First-principles data

cubic CuRh2O4, +1% biaxial (001) strain at constant perpendicular cell length by DFT-PBEsol => max. atomic spin moment m_s 0.213 μB, average in-plane stress (tensile positive) 3.580 GPa; vs lab value: unstrained CuRh2O4 (tetragonally distorted spinel, I41/amd): ordered moment = 0.56 μB (powder, for Cu, 4 K, neutron scattering)
2H-CuAlO2 in P63/mmc, at 8 GPa by DFT-PBEsol (remark: without LO-TO splitting) => maximum zone-center phonon frequency (no LO-TO splitting) 871 1/cm; vs lab value: CuAlO2 (delafossite 3R, R-3m) at ambient pressure: highest zone-centre phonon = 773 cm⁻¹ (powder, 300 K, Raman spectroscopy)
tetragonal perovskite CsAgF3, (001) in-plane biaxial strain of +1.5% by MACE-MPA-0 (machine-learned potential) => mean atomic volume 19 Å³/atom; vs lab value: unstrained CsAgF3 (I4/mcm): volume = 17.94 Å³/atom (diffraction)
zinc-blende AlP in F-43m, +2.4% biaxial strain in the (110) plane by GFN1-xTB (tight binding) => lowest zone-centre optic mode frequency (negative when imaginary) 335.5 1/cm
Hf2TaC2N in P-3m1, trigonal by MACE-MPA-0 (machine-learned potential) => elastic stiffness coefficient c44 200.5 GPa, Poisson's ratio (Voigt–Reuss–Hill average) 0.234, longitudinal sound speed in the polycrystalline material 6.416 km/s, transverse acoustic velocity v_T in polycrystalline form 3.779 km/s, elastic Debye temperature θ_D 549.4 K
Sn2S3Se in Imm2, orthorhombic by MACE-MPA-0 (machine-learned potential) => mean atomic volume 25 Å³/atom
SnGe5 in I-4m2, tetragonal by DFT (LDA) => mean atomic volume 24 Å³/atom
CoNiGeSi in Pmc21, orthorhombic, -3% uniaxial deformation along [001] by DFT-PBE => average DOS within approximately ±0.2 eV of the Fermi level 0.292 states/eV per atom